Calculated properties

When TaTi3Si2Ge2 (Pmmm, #47) is calculated with DFT-LDA, the formation enthalpy is -0.47 eV atom⁻¹.

We ran GGA-PBEsol on CsRb5Au2Ge8 (Pmm2) (-2.4% biaxial strain in the (001) plane) and found that its maximum distance from Cs to its first-shell neighbors is 3.931 angstrom and its strain perpendicular to the (001) plane is 0.624 %.

We ran r²SCAN on VAg3O4 (P-1, #2) ((001) biaxial strain, ε = +3%) and found that its atomic volume is 14.9 Å³/atom. Experimentally, unstrained VAg3O4 (C2/c) has a volume of 14.58 Å³/atom (100 K, diffraction).

When B2 YMg is calculated with GGA-PBEsol, the a-axis length is 3.757 angstrom, the mass per unit volume is 3.545 g/cm^3 and the average nearest-neighbor distance is 3.254 angstrom. In the lab, it shows a = 3.76 Å (CsCl type).

We ran GGA-PBE on ScGaN2 (C2/m) and found that its shortest bond length from Sc to its first coordination sphere is 2.170 angstrom and its maximum distance from Sc to its first-shell neighbors is 2.306 angstrom.

When thortveitite-type In2Si2O7 (external pressure of 5 GPa) is calculated with GGA-PBE, the atomic volume is 12.0 Å³/atom. Measurements on In2Si2O7 (C2/m) at ambient pressure find a volume of 11.89 Å³/atom (300 K, diffraction).

When rock-salt CdS (Fm-3m, #225) is calculated with HSE, the calculated minimum direct band gap is 2.842 eV. Measurements on CdS (P63mc) find a band gap of 2.42 eV (bulk).

We ran GGA-PBEsol on rock-salt SnTe (Fm-3m) (+1.5% biaxial strain in the (001) plane) (remark: without LO-TO splitting) and found that its maximum zone-center phonon frequency (no LO-TO splitting) is 32 1/cm. In experiments on unstrained SnTe (rock salt, Fm-3m), the zone-centre TO phonon is 3.2 meV, or 25.8 cm⁻¹ (4 K).

When SnSi11 (R3, #146) is calculated with DFT-LDA, the atomic volume is 20.6 Å³/atom.

We ran GGA-PBE on In5P3As2 (R3m, #160) and found that its a-axis length is 4.278 angstrom, its c is 52.42 angstrom, its mass per unit volume is 4.898 g/cm^3 and its average nearest-neighbor distance is 2.605 angstrom.

When Hg2MgSeTe2 (P3m1, #156) (with the lattice vectors of MgCd2SeTe2) is calculated with PET-MAD-S 1.6 (machine-learned potential), the bulk modulus B_0 is 42 GPa.

When MgS (P6_3mc, #186) ((11-20) biaxial strain, ε = -2.25%) is calculated with GGA-PBEsol, the softest optical mode frequency at q = 0 (negative if unstable) is 55.71 1/cm, the direction-averaged optical dielectric constant is 4.166 and the orientationally averaged refractive index in the long-wavelength limit is 2.041. Experiment gives unstrained MgS (Fm-3m) a refractive index of 2.271 (at 589 nm, 298 K). Experiment gives unstrained MgS (rock-salt, Fm-3m) an electronic permittivity of 5.11.